| crystal | symmetry | case | theory | remark | result | experimental value |
|---|---|---|---|---|---|---|
| gallium nitride (GaN) | Fmm2 | - | rev-vdW-DF2 | doubtful | lowest optical phonon frequency at Γ (imaginary shown as negative) 27.57 cm⁻¹ | - |
| In4O4SSe | Pmmm | - | PET-MAD-S 1.6 (machine-learned potential) | - | cell volume per atom 17.3 Å3/atom | - |
| MoSeTe | P-6m2 | (0001) biaxial strain, ε = -0.75% | PBE+D3(BJ) | - | strain energy 1.600 meV per atom; average in-plane normal stress (+ tensile, − compressive) -1.468 GPa | - |
| Cu3Sn | Pmmn | -0.8% biaxial strain in the (001) plane | MACE-MPA-0 (machine-learned potential) | - | cell volume per atom 14.3 Å3/atom | unstrained Cu3Sn (Pmmn): volume 14.05 Å³/atom (diffraction) |
| ordered PbS0.75Se0.25 | R-3m | -1.6% [0001] uniaxial strain | DFT (LDA) | - | strain energy 1.030 meV per atom; uniaxial stress (+ tensile, − compressive) -0.860 GPa | - |
| Li7BiO6 | R3 | - | DFT-PBEsol | - | formation energy from the elements -1.74 eV atom⁻¹ | - |
| ordered AlAs0.25P0.75 | P-43m | (111) biaxial strain, ε = -0.75% | DFT-PBE | - | cell volume per atom 21.3 Å3/atom | - |
| Ruddlesden-Popper Sr2ZrO4 | I4/mmm | (001) biaxial strain, ε = -4.5% | DFT-PBEsol | - | cell volume per atom 14.3 Å3/atom | - |
| MoReS3Se | P3m1 | (0001) biaxial strain, ε = -1.5% | optB88-vdW | - | D(E) averaged from about 0.2 eV below to about 0.2 eV above E_F 0.339 states/eV per atom | - |
| ordered Sn0.5Si0.5O2 | Cmmm | - | CHGNet 0.3.0 (machine-learned potential) | without LO-TO splitting | highest-frequency Γ mode without LO–TO splitting 794 cm⁻¹ | - |
| zirconium disulfide (ZrS2) | - | isolated sheet | MS2 | - | ionisation energy 6.77 eV | - |
| CuNi | P4/nmm | - | DFT-PBEsol | - | magnetization M 0.21 μB/atom | - |
| ordered HgS0.5Se0.5 | R-3m | - | DFT-PBEsol | - | formation energy from the elements -0.12 eV atom⁻¹ | - |
| GeBiSbTe4 | - | sheet, +2% biaxial strain in its plane | PET-OMAD-S (machine-learned potential) | without LO-TO splitting | highest-frequency Γ mode without LO–TO splitting 168 cm⁻¹ | - |
| KLaZr2O6 | I-42m | +1.5% biaxial strain in the (100) plane | DFT-PBE | - | theoretical E_g 3.63 eV | - |
| LiSbSe2 | R-3m | - | GW (G0W0@PBE) | - | theoretical lowest direct bandgap 1.020 eV | - |
| FeB-type titanium monosilicide | Pnma | +0.8% [010] uniaxial strain | PET-OMat-S (machine-learned potential) | - | cell volume per atom 15.0 Å3/atom | - |
| paraelectric lithium niobate | R-3c | - | PBE0@PBE | - | theoretical E_g 5.27 eV | LiNbO3 (R3c): band gap 4.19 eV (ultraviolet reflectivity) |
| ordered In0.5Al0.5N | P3m1 | - | PBE+D3 | - | cell volume per atom 13.0 Å3/atom | - |
| TaNb2VO10 | Pm | +2% [010] uniaxial strain | DFT-r2SCAN | - | hole effective mass (harmonic mean over directions) 2.609 m0; strain energy 3.580 meV per atom; uniaxial stress (+ tensile, − compressive) 4.469 GPa | - |
| ordered AlSe0.75S0.25 | P3m1 | (0001) biaxial strain, ε = -1% | PBE+D3(BJ) | - | theoretical lowest direct bandgap 2.371 eV | - |
| cubic hafnium oxide | Fm-3m | - | MS2 | doubtful: it includes the strain energy of another functional's geometry | ΔE relative to P21/c 81.12 meV per atom | - |
| Cu2AuIn | F-43m | at p = 8 GPa | PBEsol+D3(BJ) | - | cell volume per atom 14.1 Å3/atom | - |
| ordered GeS0.75Se1.25 | C2 | - | SevenNet-l3i5 (machine-learned potential) | - | cell volume per atom 27.9 Å3/atom | - |